{"compound": "LaMn2Ge2 (lanthanum manganese germanide)", "space_group": "I4/mmm", "system": "under +3.38% shear between [001] and [100]", "method": "PBE", "DOS within ~0.2 eV of EF [states/eV per atom]": 0.670, "spin polarization around the Fermi energy [%]": -31.26, "maximum site-projected spin moment [Bohr magnetons]": 2.125, "E_strained − E_unstrained [meV/atom]": 5.057, "shearing stress (τ) [GPa]": 2.627, "measured": "unstrained LaMn2Ge2 (I4/mmm): ordered moment = 3 μB (for Mn, 2 K, neutron diffraction)"}
{"compound": "Tl3AsS3", "space_group": "R3m", "method": "HSE06@PBE", "calculated minimum direct band gap [eV]": 1.281}
{"compound": "1T-PtSe2", "space_group": "P-3m1", "method": "SCAN", "DOS within ~0.2 eV of EF [states/eV per atom]": 0.165}
{"compound": "HfTiSnSiO8", "space_group": "I-4m2", "system": "at p = 4 GPa", "method": "PBEsol", "dilatation ΔV/V [%]": -1.796}
{"compound": "BaSrTi2O6 (barium strontium titanium oxide)", "space_group": "P4/mmm", "system": "at p = 1.5 GPa", "method": "PBE", "mean atomic volume [Å³/atom]": 12.6}
{"compound": "Sr2HfPbO6 (strontium hafnium lead oxide)", "space_group": "Fm-3m", "method": "PBEsol", "CBM effective mass [m₀]": 0.32}
{"compound": "ordered Cd0.5Zn0.5O", "space_group": "R3m", "system": "+1% equibiaxial strain in (11-20)", "method": "PBE", "mean atomic volume [Å³/atom]": 14.7}
{"compound": "Ge3N4", "space_group": "P31c", "method": "SevenNet-l3i5 (machine-learned potential)", "mean atomic volume [Å³/atom]": 12.8}
{"compound": "NaNiSe2", "space_group": "C2/c", "system": "-2% biaxial strain in the (001) plane", "method": "PBEsol", "cell length a [Å]": 6.735, "b-axis length [Å]": 9.669, "cell parameter along the c axis [Å]": 5.375, "crystallographic density Dx [g cm⁻³]": 4.907, "average nearest-neighbor distance ⟨dNN⟩ [Å]": 2.462, "smallest first-neighbour distance of nickel [Å]": 2.275}
{"compound": "willemite-II Si3N4", "system": "uniaxial [111] strain of -2.4%", "method": "GFN1-xTB (tight binding)", "calculated bandgap [eV]": 4.50, "measured": "unstrained Si3N4 (amorphous): band gap = 5.0 eV (298 K)"}
{"compound": "WMoS2Se2", "space_group": "P-6m2", "method": "GFN1-xTB (tight binding)", "remark": "doubtful: it relaxed to a cell whose proportions differ from the given one's by over 8%", "CBM effective mass [m₀]": 0.83}
{"compound": "Al5GaN6 (aluminum gallium nitride)", "space_group": "P4/mmm", "method": "PBEsol", "calculated bandgap [eV]": 2.73}
{"compound": "Ag2Bi2Se3S", "space_group": "Imm2", "system": "constrained to the Na2Bi2Se3S lattice", "method": "PBEsol", "remark": "doubtful: the gap is so narrow that the bands may be crossed or inverted", "calculated bandgap [eV]": 0.06}
{"compound": "Na2O (sodium oxide)", "space_group": "Pn-3m", "system": "at p = 2 GPa", "method": "r2SCAN+D3(BJ)", "calculated bandgap [eV]": 1.09}
{"compound": "Ti-Ta-Co-Al compound TiTaCo3Al3", "space_group": "Pmm2", "system": "at p = 1.5 GPa", "method": "PBEsol", "calculated bandgap [eV]": 0.00}
{"compound": "MgCu2SiTe4", "space_group": "I-4", "method": "mBJ", "calculated bandgap [eV]": 0.92}
{"compound": "C", "system": "2D form, ΔL/L0 = +4.8% along the in-plane direction orthogonal to a shortest lattice vector, other dimensions clamped", "method": "PBEsol", "average nearest-neighbor distance ⟨dNN⟩ [Å]": 1.441, "height difference Δz between the highest and lowest atoms [Å]": 0.000, "smallest first-neighbour distance of carbon [Å]": 1.441, "maximum first-shell C–neighbour separation r_max [Å]": 1.483}
{"compound": "Na2ClBr", "space_group": "R-3m", "method": "PBE", "cell length a [Å]": 4.139, "cell parameter along the c axis [Å]": 20.30, "crystallographic density Dx [g cm⁻³]": 2.669, "average nearest-neighbor distance ⟨dNN⟩ [Å]": 2.904, "smallest first-neighbour distance of bromine [Å]": 2.978, "maximum first-shell Br–neighbour separation r_max [Å]": 2.978}
{"compound": "PbCd2S3 (lead cadmium sulfide)", "space_group": "Cc", "system": "P1 ordering", "method": "HSE06", "calculated bandgap [eV]": 2.65}
{"compound": "ordered Si0.1Ge0.9", "space_group": "Imm2", "system": "(100)-plane biaxial strain: -1.5%, cell clamped out of plane", "method": "PBEsol", "remark": "doubtful", "E_strained − E_unstrained [meV/atom]": 6.036}
{"compound": "Ni-Cu-In compound Ni4CuIn5", "space_group": "P4/m", "method": "r2SCAN", "formation energy [eV per atom]": -0.09}
{"compound": "AuCu3O2 (gold copper oxide)", "space_group": "R-3m", "method": "HSE06", "calculated bandgap [eV]": 1.63}
{"compound": "Cu2PbSnTe4 (copper lead tin telluride)", "space_group": "I-4", "system": "+0.8% equibiaxial strain in (100)", "method": "SevenNet-0 (machine-learned potential)", "mean atomic volume [Å³/atom]": 33.6}
{"compound": "Pt2Bi3P", "space_group": "P21", "method": "PBEsol", "DOS within ~0.4 eV of EF [states/eV per atom]": 0.351}